1. In3GaP2As2 (space group Cm, No. 8), (010) plane strained biaxially by +0.8%: MACE-MPA-0 (machine-learned potential) average volume per atom 26.8 Å³ per atom
2. Mg2AsCl (space group R3m, No. 160), (0001) plane strained biaxially by -3%: LAK average volume per atom 26.0 Å³ per atom
3. GeSi5C6 (space group P3m1, No. 156): GFN1-xTB (tight binding) average volume per atom 11.4 Å³ per atom
4. hcp Cu: DFT (r2SCAN) average volume per atom 11.5 Å³ per atom [experiment: Cu (Fm-3m): volume 11.83 Å³/atom (diffraction)]
5. rock-salt ZrN (space group Fm-3m, No. 225): SCAN average volume per atom 12.0 Å³ per atom [experiment: volume 11.99 Å³/atom (diffraction)]
6. Ga2Al2AsSb3 (space group R3m): DFT (PBEsol) average volume per atom 27.5 Å³ per atom
7. Ti5CN4 (space group I4/m, No. 87), (001) plane strained biaxially by +0.8%: DFT (PBEsol) average volume per atom 9.5 Å³ per atom
8. YScO3 (space group P63/mmc, No. 194), (0001) plane strained biaxially by +1.5%: DFT (PBE) average volume per atom 14.0 Å³ per atom
9. RuAl (space group R-3m): DFT-LDA average volume per atom 13.5 Å³ per atom [experiment: RuAl (Pm-3m): volume 13.39 Å³/atom (diffraction)]
10. CaCo2ZrO6 (space group P4/mmm, No. 123): DFT (PBEsol) average volume per atom 9.7 Å³ per atom
11. B2 NiAl (space group Pm-3m), at 4 GPa: SCAN average volume per atom 11.3 Å³ per atom [experiment: NiAl (Pm-3m) at ambient pressure: volume 11.96 Å³/atom (diffraction)]
12. GaAlAs2 (space group Cm, No. 8): GFN1-xTB (tight binding) average volume per atom 22.8 Å³ per atom